## ordered SnS₀.₂₅Se₁.₇₅, Sb dopant on a Se site (Sb_Se) (site 7 of 7) in a sheet, 1/21 substitution
PBEsol results
remark: doubtful
energy of substitution: 1.62 eV

## Cs₂TlRuF₆(110) surface (Fm3̄m), 6.5 Å thick layer
HSE06 results
calculated energy gap: 2.75 eV

## Cu₉ZnGa₂ (P4/mmm)
r2SCAN+rVV10 results
electronic DOS in a window of about ±0.4 eV centered on the Fermi energy: 0.274 states/eV per atom

## LaVO₄ (I4₁/a), Cl dopant on an O site (Cl_O), 6.25% Cl-doped
PBEsol results
calculated energy gap between occupied and unoccupied states: 0.307 eV

## GaAlSSe₂ (Cc), neutral Al monovacancy (V_Al), pure-element reservoirs, 30-atom supercell
MS1 results
remark: doubtful: it includes the strain energy of another functional's geometry
formation energy: 4.75 eV

## BaCuZnAl (R3m), neutral Zn-on-Cu antisite (Zn_Cu), pure-element reservoirs, 32-atom supercell
optB88-vdW results
remark: doubtful: it includes the strain energy of another functional's geometry
formation energy: 0.11 eV

## Ca₄IrO₆ (R3̄c), Al dopant on an Ir site (Al_Ir), 1/4 substitution
r2SCAN+rVV10 results
energy of substitution: -5.65 eV

## RbFeS₂ (C2/m), Te dopant on a S site (Te_S) (2-fold site), 1/20 substitution
WC results
calculated largest energy gap near the Fermi level: 0.457 eV
calculated energy gap between occupied and unoccupied states: 0.457 eV

## ordered PdIn₀.₅Al₀.₅, slab model of the (110) surface, thickness ≈ 9 Å, Ga substituted for the outermost Al
HSE06 results
remark: doubtful
electronic DOS in a window of about ±0.2 eV centered on the Fermi energy: 0.281 states/eV per atom

## Nb₄Ru(001) surface (C2/m), 8.5 Å thick layer
PBEsol results
electronic DOS in a window of about ±0.2 eV centered on the Fermi energy: 0.962 states/eV per atom

## ordered Mg₀.₅Zn₀.₅O(100) surface (Pmma), 14.8 Å thick layer
HSE06 results
specific surface energy: 0.82 J m-2

## LaPdBi2, (101) film, about 8 Å thick (on the ordered crystal's own axes), with Pb for the outermost Bi
HSE06 results
calculated energy gap: 0.00 eV

## spinel MgIn₂Se₄, neutral Se monovacancy (V_Se), pure-element reservoirs, 28-atom supercell
PBEsol results
formation energy: 2.30 eV

## Pr₂CuO₄ (I4/mmm)
r2SCAN results
net spin moment: 0.53 Bohr magnetons per atom

## Ta₂WMo₃N₄ (P4mm)
HSE06 results
calculated energy gap: 0.00 eV

## Heusler ScAu₂Al, Ga dopant on an Al site (Ga_Al), 1/8 substitution
r2SCAN+rVV10 results
electronic DOS in a window of about ±0.4 eV centered on the Fermi energy: 0.387 states/eV per atom

## Na₃SmBr₆ (R3̄)
SevenNet-0 (machine-learned potential) results
elastic constant C44: 8.18 GPa
Voigt-Reuss-Hill Poisson ratio ν_VRH: 0.313

## NbMoRuC (P6̄m2), Ta dopant on a Nb site (Ta_Nb), 1/8 substitution
r2SCAN+SOC results
electronic DOS in a window of about ±0.4 eV centered on the Fermi energy: 0.588 states/eV per atom

## Hf₃ZrBi₂P₂ (P3m1)
r2SCAN results
electronic DOS in a window of about ±0.2 eV centered on the Fermi energy: 0.256 states/eV per atom

## ordered GaSe₀.₅S₀.₅ (R3m)
rev-vdW-DF2 results
formation energy from the elements: -0.64 eV per atom

## MoCr(311) surface (Fd3̄m), 3.6 Å thick layer
WC results
remark: doubtful: it includes the strain energy of another functional's geometry
specific surface energy: 3.45 J m-2

## ZrSe₂ (P6₃/mmc)
rVV10 results
electronic DOS in a window of about ±0.4 eV centered on the Fermi energy: 0.375 states/eV per atom

## LiO(112̄0) surface (P6̄m2), 4.7 Å thick layer
HSE06 results
calculated energy gap: 3.44 eV
experimental value: bulk LiO (P63/mmc): optical gap = 3.0 eV (powder, 295 K, UV/Vis diffuse reflectance)

## ordered Ta₁.₅Nb₀.₅O₅ (Cm), N dopant on an O site (N_O) (site 8 of 8), 5% N-doped
LAK results
total spin magnetic moment of the cell: 1 μ_B
largest local magnetic moment (spin contribution): 0.566 μ_B

## PtBiS (P2₁3)
r2SCAN results
formation energy from the elements: -0.37 eV per atom

## Ag₃ZnAl₆ (P3̄m1), neutral Al-on-Ag antisite (Al_Ag) (site 2 of 2), simulation box of 40 atoms
r2SCAN+rVV10 results
electronic DOS in a window of about ±0.4 eV centered on the Fermi energy: 0.308 states/eV per atom

## MgFe₂Pd₉ (P4/mmm), neutral Pd monovacancy (V_Pd) (site 1 of 4), pure-element reservoirs, 48-atom supercell
MACE-MPA-0 (machine-learned potential) results
formation energy: 1.34 eV

## LaCr₂P₂(101) surface (I4/mmm), 3.6 Å thick layer
PBEsol results
work function Φ: 4.26 eV

## NbWMoCo₅ (Amm2), neutral Mo-on-W antisite (Mo_W), simulation box of 32 atoms
r2SCAN+rVV10 results
electronic DOS in a window of about ±0.4 eV centered on the Fermi energy: 0.881 states/eV per atom
near-EF spin polarization: -7.79 %
total spin magnetic moment of the cell: 15.12 μ_B
largest local magnetic moment (spin contribution): 1.403 μ_B

## NaAgTe₂O₇ (Imma)
SevenNet-0 (machine-learned potential) results
bulk modulus K: 95 GPa

## beta-MgMoO4 (C2/m), Zn substituting for Mo (site 2 of 2), 1 in 4
HSE06 results
calculated largest energy gap near the Fermi level: 2.268 eV
calculated energy gap between occupied and unoccupied states: 2.268 eV
total spin magnetic moment of the cell: 4 μ_B
largest local magnetic moment (spin contribution): 1.519 μ_B
experimental value: MgMoO4 (C2/m): optical gap = 4.97 eV (the energy at which the edge's Urbach tails converge, from 100 to 500 K, by optical absorption, on a single crystal)

## Rb₂Li₂PbO₄(010) surface (C2/m), 3.4 Å thick layer
LDA results
electron affinity: 2.47 eV